Calculations on Ir substituting for Pt in TiPtSi (F-43m) (1 in 8) with HSE06 hybrid DFT yield a calculated widest gap near the Fermi level of 1.487 eV and a calculated gap between filled and empty levels of 0.000 eV. Calculations on C incorporated on the N sublattice (site 2 of 4) in GeSi$_{2}$N$_{4}$ (P2$_{1}$/m) (12.5% C) with HSE06 hybrid DFT yield a calculated widest gap near the Fermi level of 1.906 eV, a calculated gap between filled and empty levels of 1.602 eV, a net spin moment of the cell of 1 μB and a largest spin moment on one atom of 0.380 μB. With HSE06@PBE, we obtain for a neutral O vacancy (next to 2 Al, 1 Ga and 1 In) in InGa$_{2}$AlO$_{6}$ (indium gallium aluminum oxide) (Cm) (30-atom cell) a calculated widest gap near the Fermi level of 3.052 eV and a calculated gap between filled and empty levels of 3.052 eV. Calculations on a neutral S vacancy in GaCuSSe (I2$_{1}$2$_{1}$2$_{1}$) (32-atom cell) with PBE+D3(BJ) yield a calculated widest gap near the Fermi level of 0.503 eV and a calculated gap between filled and empty levels of 0.503 eV. In the lab, undoped GaCuSSe (I-42d) shows a band gap of 2.08 eV (experimental value quoted from Samanta). With GGA-PBE, we obtain for Hg substituting for Ag in AgCd2CCl (Pm) (1 in 6) a calculated widest gap near the Fermi level of 0.688 eV and a calculated gap between filled and empty levels of 0.000 eV. Calculations on Li substituting for Ge (next to 2 Se and 1 Te) in a sheet of Ge4Se3Te (1 in 16) with GGA-PBEsol (remark: doubtful: the moment doesn't fit the electron count, so bands are partly filled on this k-mesh) yield a calculated widest gap near the Fermi level of 0.757 eV and a calculated gap between filled and empty levels of 0.000 eV. With PBE0, we obtain for LuAsO$_{4}$ (I4$_{1}$/amd) a calculated widest gap near the Fermi level of 6.598 eV and a calculated gap between filled and empty levels of 6.598 eV. Calculations on a neutral Si vacancy in β-Si3N4 (P63/m) (28-atom cell) with r2SCAN meta-GGA yield a calculated widest gap near the Fermi level of 3.527 eV and a calculated gap between filled and empty levels of 0.000 eV. In experiments on undoped Si3N4 (amorphous), the band gap is 5.0 eV (298 K). With HSE06 hybrid DFT, we obtain for a neutral interstitial O atom in half-Heusler SnPtTi (F-43m) (24-atom cell) a calculated widest gap near the Fermi level of 0.685 eV and a calculated gap between filled and empty levels of 0.685 eV. With HSE06 hybrid DFT, we obtain for WMoS4 (P-6m2) a calculated widest gap near the Fermi level of 1.522 eV and a calculated gap between filled and empty levels of 1.522 eV. Measurements on WMoS4 (alloy, P63/mmc) find a band gap of 1.4 eV (photoluminescence at ambient conditions). With SCAN, we obtain for Hg incorporated on the In sublattice in CuPt-ordered GaInP$_{2}$ (1 in 7) a calculated widest gap near the Fermi level of 0.954 eV and a calculated gap between filled and empty levels of 0.000 eV. As measured, undoped GaInP2 (CuPt-ordered, R3m) has a band gap of 1.8 eV (298 K, approximate, spontaneously ordered sample). With HSE06+D3(BJ), we obtain for Zn incorporated on the In sublattice in InGa$_{3}$Se$_{4}$ (indium gallium selenide) (P3m1) (1 in 4) a calculated widest gap near the Fermi level of 1.020 eV and a calculated gap between filled and empty levels of 0.000 eV. With mBJ, we obtain for Fe incorporated on the Ge sublattice (site 2 of 2) in SnGe$_{2}$N$_{4}$ (Cc) (25% Fe) a calculated widest gap near the Fermi level of 0.572 eV and a calculated gap between filled and empty levels of 0.000 eV. With PBE+D3, we obtain for MgZnO$_{2}$ (magnesium zinc oxide) (Pmmn) (under -2% of biaxial strain in the (010) plane) a calculated widest gap near the Fermi level of 2.756 eV and a calculated gap between filled and empty levels of 2.756 eV. Experimentally, MgZnO2 (alloy, P63mc) has a band gap of 4.5 eV (film). Calculations on InBr (indium bromide) (Cmcm) with HSE06@PBE yield a calculated widest gap near the Fermi level of 1.479 eV and a calculated gap between filled and empty levels of 1.479 eV. In experiments on it, the band gap is 2.13 eV (single crystal, 2 K, wavelength-modulated absorption). With GGA-PBE, we obtain for Cd incorporated on the In sublattice in corundum-type In$_{2}$O$_{3}$ (R-3c) (25% Cd) a calculated widest gap near the Fermi level of 1.059 eV and a calculated gap between filled and empty levels of 0.000 eV. When undoped In2O3 (rhombohedral (corundum-type), from the matched diffraction card and hexagonal indexing, R-3c) is measured, the optical gap is 3.08 eV (powder, UV-visible absorption). Calculations on neutral antisite Au on the K sublattice in KAuF$_{4}$ (potassium gold fluoride) (I4/mcm) (24-atom cell) with r2SCAN+rVV10 yield a calculated widest gap near the Fermi level of 1.404 eV and a calculated gap between filled and empty levels of 1.404 eV. Calculations on a neutral Se self-interstitial in sphalerite-type CdSe (32-atom cell) with HSE06@PBE yield a calculated widest gap near the Fermi level of 1.252 eV and a calculated gap between filled and empty levels of 1.252 eV. In the lab, undoped CdSe (zincblende, F-43m) shows a band gap of 1.7 eV (300 K). With B3LYP, we obtain for Li incorporated on the Be sublattice in wurtzite BeO (under +2.4% of biaxial strain in the (0001) plane, 12.5% Li) a calculated widest gap near the Fermi level of 7.984 eV, a calculated gap between filled and empty levels of 0.000 eV, a net spin moment of the cell of 1 μB and a largest spin moment on one atom of 0.237 μB. Experiment gives undoped BeO (P63mc) a band gap of 10.5 eV. With r2SCAN+rVV10, we obtain for Ge$_{7}$Si (R3m) a calculated widest gap near the Fermi level of 0.547 eV and a calculated gap between filled and empty levels of 0.547 eV. Calculations on NaK$_{5}$Sb$_{2}$O$_{8}$ (P2) with HSE06@PBE yield a calculated widest gap near the Fermi level of 3.547 eV and a calculated gap between filled and empty levels of 3.547 eV. With RPBE, we obtain for Al$_{3}$GaAs$_{3}$Sb (R3m) a calculated widest gap near the Fermi level of 0.695 eV and a calculated gap between filled and empty levels of 0.695 eV. With HSE06 hybrid DFT, we obtain for Si$_{3}$GeSn$_{2}$ (P1) a calculated widest gap near the Fermi level of 0.504 eV and a calculated gap between filled and empty levels of 0.504 eV. With GGA-PBEsol, we obtain for neutral antisite Zr on the Hf sublattice (site 2 of 2) in Hf$_{3}$ZrO$_{8}$ (hafnium zirconium oxide) (I-42m) (24-atom cell) a calculated widest gap near the Fermi level of 4.298 eV and a calculated gap between filled and empty levels of 4.298 eV.